DFT results

Task: estimate the HSE06+D3(BJ) result for rhombohedral SiAs (space group R3m) (keeping the SiP lattice) (remark: doubtful: the gap is so narrow that the bands may be crossed or inverted).
Answer: calculated smallest direct gap 2.761 eV
Experiment gives unstrained SiAs (C2/m) a band gap of 1.45 eV (powder, diffuse reflectance).

Task: estimate the mTASK result for hexagonal RuN3O3Br (space group P63mc).
Answer: calculated smallest direct gap 1.861 eV

Task: estimate the WC result for monoclinic AlGaN2 (space group Cm).
Answer: calculated smallest direct gap 2.979 eV

Task: estimate the AM05 result for monoclinic Sn2Pb4Te3Se3 (space group C2/m).
Answer: calculated smallest direct gap 0.180 eV

Q: What does HSE06 give for tetragonal GaKGeO4 (space group I-4)?
A: The calculated smallest direct gap is 5.480 eV.

Task: estimate the DSH+SOC result for hexagonal WZnN2 (space group P63/mmc).
Answer: calculated smallest direct gap 2.269 eV

Q: What does HSE06 give for monoclinic AlLiSiGeO6 (space group P2) (under biaxial strain of +0.5% in the (010) plane)?
A: The calculated smallest direct gap is 6.450 eV, the hole mass (harmonic mean over directions) is 2.410 m_e, the energy relative to the unstrained cell is 0.222 meV/atom and the mean in-plane stress, positive in tension is 0.610 GPa.

Q: What does DD-r2SCANH give for SrCaSn2O6 (space group P4/mmm)?
A: The calculated smallest direct gap is 4.619 eV.

Task: estimate the HSE06 result for orthorhombic Zn3Hg2MgTe6 (space group Pmm2) (at 4 gigapascals).
Answer: calculated smallest direct gap 1.610 eV and hole mass (harmonic mean over directions) 0.240 m_e

Task: estimate the AK13 result for tetragonal NbTl2CsSe4 (space group I-42m).
Answer: calculated smallest direct gap 2.600 eV

Q: What does DSH give for triclinic InScTeS5 (space group P1)?
A: The calculated smallest direct gap is 2.952 eV.

Q: What does PBEsol give for keatite (SiO2) (ε_[110] = -1.5%, uniaxial)?
A: The calculated smallest direct gap is 5.619 eV.
Experimentally, unstrained SiO2 (P42/mnm) has an optical gap of 8.75 eV (single crystal, 290 K, optical absorption threshold).

Q: What does PBEsol give for monoclinic HgCd5S3Te3 (space group Cm) (under biaxial strain of -1.6% in the (001) plane) (remark: doubtful: the gap is so narrow that the bands may be crossed or inverted)?
A: The calculated smallest direct gap is 0.144 eV.

Task: estimate the HSE06 result for monoclinic Sn2Pb5S7 (space group C2/m) (at 2 gigapascals).
Answer: calculated smallest direct gap 0.293 eV and median energy of the optical transitions 2.977 eV

Task: estimate the HSE06+D3 result for triclinic C6H11NSe5 (space group P1) (at 2 gigapascals).
Answer: calculated smallest direct gap 2.303 eV

Task: estimate the r2SCAN0 result for orthorhombic TaLu2LaO7 (space group Cmcm) ((001)-plane biaxial strain: +1.5%, cell clamped out of plane).
Answer: calculated smallest direct gap 6.419 eV and median energy of the optical transitions 11.59 eV

Q: What does mTASK give for monoclinic TiCaP2O8 (space group C2/m)?
A: The calculated smallest direct gap is 3.527 eV.

Q: What does RS-DDH give for rhombohedral BiBaSbB2O7 (space group R3)?
A: The calculated smallest direct gap is 4.700 eV.

Task: estimate the r2SCAN+D3(BJ)-ATM result for monoclinic C10H8N2S2 (space group P21/c) (at 2 gigapascals).
Answer: calculated smallest direct gap 2.954 eV

Q: What does LDA give for gamma-GaSe (ε_[11-20] = +1%, uniaxial)?
A: The calculated smallest direct gap is 0.699 eV.
Experimentally, unstrained GaSe (R3m) has a band gap of 2.0 eV.

Q: What does HSE06 give for trigonal Mo2ZrO8 (space group P-3m1) (ε_[11-20] = +1%, uniaxial) (remark: doubtful: the cells may differ in a second way, such as a distortion that only some of them made, so their differences needn't come from the stated change)?
A: The calculated smallest direct gap is 4.477 eV.

Q: What does r2SCANh give for monoclinic PtTiZr2S8 (space group P2/m) (ε_[010] = +1.2%, uniaxial)?
A: The calculated smallest direct gap is 1.468 eV.

Task: estimate the B3LYP+SOC result for orthorhombic AlGa6PSb6 (space group Imm2) (under biaxial strain of -1% in the (001) plane).
Answer: calculated smallest direct gap 0.993 eV

Task: estimate the HSE06@PBE result for trigonal MgCdSe2 (space group P3m1) (under +1.2% shear between [11-20] and [1-100]).
Answer: calculated smallest direct gap 2.063 eV

Task: estimate the HSE06 result for Rb2TiWN4 (space group I-4) (+2% biaxial strain in the (001) plane, other dimensions held).
Answer: calculated smallest direct gap 2.696 eV, hole mass (harmonic mean over directions) 0.655 m_e, energy relative to the unstrained cell 5.633 meV/atom and mean in-plane stress, positive in tension 2.289 GPa

Q: What does HSE06 give for vacancy-ordered double perovskite Cs2TeBr6 (space group Fm-3m)?
A: The calculated smallest direct gap is 3.028 eV, the shear modulus (Hill average) is 4.63 GPa, the Young's modulus (Hill average) is 11.54 GPa, the elastic constant C11 is 12.61 GPa, the elastic constant C12 is 5.09 GPa and the elastic constant C44 is 5.32 GPa.

Q: What does HSE06 give for rhombohedral C4Si (space group R3m) (ε_[0001] = +2.4%, uniaxial)?
A: The calculated smallest direct gap is 4.159 eV.

Task: estimate the r2SCAN0 result for tetragonal Bi2O2Se (space group I4/mmm) (ε_[100] = +1.5%, uniaxial).
Answer: calculated smallest direct gap 2.952 eV, energy relative to the unstrained cell 1.751 meV/atom and uniaxial stress, positive in tension 2.071 GPa

Task: estimate the GW (G0W0@HSE06) result for Pb2SBr2 (space group R-3m).
Answer: calculated smallest direct gap 2.465 eV

Q: What does LDA give for rhombohedral Ba2PBr (space group R-3m)?
A: The calculated smallest direct gap is 1.160 eV.

Task: estimate the HSE06 result for orthorhombic HfCs2I3Cl3 (space group Fmm2).
Answer: calculated smallest direct gap 3.433 eV

Q: What does BLYP give for trigonal ZnO (space group P3m1) ((0001)-plane biaxial strain: +3.6%, cell clamped out of plane)?
A: The calculated smallest direct gap is 0.738 eV.
As measured, unstrained ZnO (wurtzite, P63mc) has a band gap of 3.2 eV.